Simulation summary

Task: estimate the MACE-MPA-0 (machine-learned potential) result for the Ta-V-Co compound TaVCo (No. 125).
Answer: mean atomic volume 14 A^3/atom

Task: estimate the SOGGA result for the strontium manganese niobium oxide Sr2MnNbO6 (No. 225) (input structure in space group I4/mmm) (remark: doubtful).
Answer: mean atomic volume 12 A^3/atom

Task: estimate the Stillinger-Weber (force field) result for ordered Hg0.25Cd0.75Te (No. 160).
Answer: mean atomic volume 34 A^3/atom

Q: What does r2SCAN give for ordered Hf0.5Zr0.5SnS4 (No. 12)?
A: The mean atomic volume is 24 A^3/atom.

Task: estimate the rev-vdW-DF2 result for Ta4SeS11 (Pm).
Answer: mean atomic volume 19 A^3/atom

Q: What does PBEsol give for the Mo-Zn compound MoZn (No. 139)?
A: The mean atomic volume is 15 A^3/atom.

Q: What does PBEsol give for the Ca-Mg-Ni-In compound Ca2MgNi4In3 (No. 115)?
A: The mean atomic volume is 19 A^3/atom.

Q: What does HSE12s give for the Ba-Cu-Al compound BaCu2Al (No. 166)?
A: The mean atomic volume is 24 A^3/atom.

Task: estimate the LDA result for the Mn-Pt-Sn compound MnPt2Sn (No. 225).
Answer: mean atomic volume 16 A^3/atom

Q: What does HSE06 give for the Mg-Co-Sn compound MgCo2Sn (No. 123)?
A: The mean atomic volume is 14 A^3/atom.

Task: estimate the PBEsol result for the barium zirconium arsenide BaZrAs2 (No. 194) (+1% biaxial strain parallel to (10-10)).
Answer: mean atomic volume 26 A^3/atom

Q: What does PET-MAD-S 1.6 (machine-learned potential) give for the Ba-Au-Zn compound Ba5AuZn4 (No. 123) (-0.75% strain applied along the [100] axis)?
A: The mean atomic volume is 33 A^3/atom.

Q: What does HSE06 give for the lanthanum osmium zinc carbide LaOs2Zn2C (No. 123)?
A: The mean atomic volume is 16 A^3/atom.

Task: estimate the r2SCAN result for KNaBeGeCl6 (No. 146) (+1% biaxial strain parallel to (0001)).
Answer: mean atomic volume 28 A^3/atom

Q: What does PBEsol give for the Pt-Co-Ni compound Pt2Co5Ni3 (No. 156) (at 10 GPa)?
A: The mean atomic volume is 11 A^3/atom.

Task: estimate the r2SCAN result for the Sc-Cd-In compound ScCdIn2 (No. 123).
Answer: mean atomic volume 22 A^3/atom

Q: What does PBEsol give for TaCu2Al (P63/mmc)?
A: The mean atomic volume is 14 A^3/atom.

Task: estimate the HSE06+D3 result for Br3F (No. 36) (at 6 GPa).
Answer: mean atomic volume 22 A^3/atom

Q: What does LDA give for LaYO3 (P3m1)?
A: The mean atomic volume is 14 A^3/atom.

Q: What does BEEF-vdW give for the Y-Zn-In compound Y2ZnIn (No. 123)?
A: The mean atomic volume is 25 A^3/atom.

When CsNiF3 (P63/mmc) is measured, the volume is 17.60 Å³/atom (diffraction).
Q: What does r²SCAN+rVV10 give for hexagonal cesium nickel trifluoride (ferromagnetic (0001) sheets with alternating magnetization)?
A: The mean atomic volume is 17 A^3/atom.

Q: What does HSE06 give for the lanthanum lithium cadmium arsenide LaLiCdAs2 (No. 156)?
A: The mean atomic volume is 24 A^3/atom.

Task: estimate the PET-OMat-S (machine-learned potential) result for Cs2NaVI6 (P-3m1).
Answer: mean atomic volume 47 A^3/atom

Task: estimate the PBEsol result for the sodium aluminum cobalt oxide Na2AlCoO4 (No. 10).
Answer: mean atomic volume 9 A^3/atom

Task: estimate the PBEsol result for Fr3RbCu4 (Pmmm).
Answer: mean atomic volume 36 A^3/atom

Q: What does PBEsol give for ordered Mg0.5Zn1.5MnSSe2 (No. 8)?
A: The mean atomic volume is 22 A^3/atom.

In the lab, AlFe (Pm-3m) shows a volume of 12.32 Å³/atom (diffraction).
Q: What does r2SCAN give for CsCl-type AlFe (remark: doubtful: it relaxed to a cell whose proportions differ from the given one's by over 8%)?
A: The mean atomic volume is 12 A^3/atom.

Task: estimate the r2SCAN result for tetragonal copper nitroprusside (FeCuC5N6O) (-0.8% biaxial strain parallel to (110)).
Answer: mean atomic volume 19 A^3/atom

Q: What does r2SCAN give for Cu2CdSiSSe3 (No. 8)?
A: The mean atomic volume is 22 A^3/atom.

Q: What does PET-OMat-S (machine-learned potential) give for the Zr-Pd-Ni compound Zr4PdNi (No. 97)?
A: The mean atomic volume is 19 A^3/atom.

Q: What does PET-OMat-S (machine-learned potential) give for W2Ru5Ni (Amm2)?
A: The mean atomic volume is 14 A^3/atom.

Q: What does MS-B86bl give for the magnesium gold phosphide Mg2Au5P2 (No. 123)?
A: The mean atomic volume is 18 A^3/atom.